Computed values

Formula	Symmetry	Case	observed	Functional	Remark	Result
GeAs₂Te₄	R3̄m	+2% uniaxial strain along [11-20]	-	DFT-HSE06	-	calculated band gap 0.26 eV
Ni5Cu7	P3m1	+1.2% biaxial strain in the (0001) plane	-	MEAM (force field)	-	atomic volume 11.6 Å³ per atom
Cr₂OTeBr₂	Pmmn	at 1 GPa	-	DFT-PBEsol	-	density of states within about 0.4 eV of the Fermi energy 0.531 states/eV per atom; spin polarisation of the electronic states near the Fermi level 86.09 %; maximum local spin moment 3.795 Bohr magnetons
BaMg₂Si₂O₇	C2/c	-	-	DFT-r2SCAN	without LO-TO splitting	ω_max(Γ) 1042 cm-1
LaBiO₂	R3̄m	-	-	DFT-HSE06	-	calculated band gap 0.00 eV
MnFe₆	C2/m	+1% uniaxial strain along [010]	-	DFT-PBEsol	not the ground state; doubtful	density of states within about 0.2 eV of the Fermi energy 1.567 states/eV per atom; spin polarisation of the electronic states near the Fermi level -3.95 %; maximum local spin moment 0.785 Bohr magnetons; strain-induced change in total energy 1.438 meV atom⁻¹; uniaxial stress (tension positive) 4.425 GPa
CrFe4Rh	F-43m	-	-	SevenNet-0 (machine-learned potential)	-	ΔEf -0.04 eV/atom
ordered Hf₀.₅Zr₀.₅SnS₄	C2/m	-	-	DFT-PBEsol	-	CBM effective mass 0.28 m_e
CuGa2Te4	Fmm2	-	-	DFT (LDA)	-	density of states within about 0.4 eV of the Fermi energy 0.442 states/eV per atom
Li2InBS4	Aem2	-	-	DFT-PBEsol	-	CBM effective mass 0.40 m_e
SrMoF6	R-3	-	-	DFT-r2SCAN	-	density of states within about 0.2 eV of the Fermi energy 0.982 states/eV per atom; spin polarisation of the electronic states near the Fermi level 100 %; maximum local spin moment 1.747 Bohr magnetons
Zr₂AuAl	I4/mmm	-	-	DFT-r2SCAN	doubtful	atomic volume 19.2 Å³ per atom
CaHF	P4₂22	-	-	PET-OMat-S (machine-learned potential)	-	atomic volume 13.8 Å³ per atom
TiNiAl₆	C2	-	-	MEAM (force field)	-	G_VRH 42.95 GPa; Hill Young's modulus EH 115.1 GPa; highest Gamma-point phonon wavenumber of the calculated cell 395.4 cm-1; Poisson's ratio νH in the Hill approximation 0.340; longitudinal acoustic velocity (polycrystalline average) 6.956 km s⁻¹; transverse wave speed cT in a polycrystalline solid 3.425 km s⁻¹
W₃VS₆Se₂	P3m1	-	-	DFT (LDA)	-	magnetic moment per atom 0.06 Bohr magnetons per atom
Pt3SeS3Te2	P3m1	-	-	r²SCAN+D3(BJ)	-	length of lattice vector a 3.750 angstrom; cell parameter along the c axis 15.33 angstrom; ρ_calc 9.033 g/cm^3; ⟨dNN⟩ 2.508 angstrom
gamma-TiCu	-	-	volume = 14.22 Å³/atom (diffraction)	EAM (force field)	-	atomic volume 14.8 Å³ per atom
FeCoNi₂	Pmm2	+1.5% shear strain between [001] and [100]	-	vdW-DF-C09	-	density of states within about 0.2 eV of the Fermi energy 0.737 states/eV per atom; spin polarisation of the electronic states near the Fermi level -52.94 %; maximum local spin moment 2.654 Bohr magnetons
Ba2RuCdO6	Fm-3m	-	-	MACE-MPA-0 (machine-learned potential)	-	G_VRH 45.37 GPa; Hill Young's modulus EH 119.6 GPa; elastic tensor component C11 178.1 GPa; elastic tensor component C12 74.93 GPa; elastic tensor component C44 41.65 GPa; Poisson's ratio νH in the Hill approximation 0.318
Sr2SnO4	P42/ncm	+1.2% biaxial strain in the (001) plane	unstrained Sr2SnO4 (Cmce): optical gap = 4.6 eV (roughly, at an unstated temperature, by optical absorption)	vdW-DF-cx	-	calculated minimum direct energy gap 2.698 eV
VHfS₂Se₂	P3̄m1	-	-	rev-vdW-DF2	-	ρ_calc 5.936 g/cm^3; ⟨dNN⟩ 2.522 angstrom; length of lattice vector a 3.508 angstrom; cell parameter along the c axis 11.85 angstrom; mean bond length between the Hf site and its 6 nearest neighbours 2.523 angstrom
Au₅Al₂	I4/mmm	at 2.5 GPa	-	r²SCAN+SOC	doubtful: it relaxed to a cell whose proportions differ from the given one's by over 8%	atomic volume 16.3 Å³ per atom
C₄H₃BrN₂	P2₁/c	at 4 GPa	-	DD-PBE0	-	calculated minimum direct energy gap 5.162 eV
Mo₁₅Sn₂Se₁₉	R3̄c	-3% biaxial strain in the (0001) plane, other dimensions held	-	DFT-HSE06	-	strain-induced change in total energy 14.25 meV atom⁻¹; ⟨σ∥⟩ (tension positive) -3.755 GPa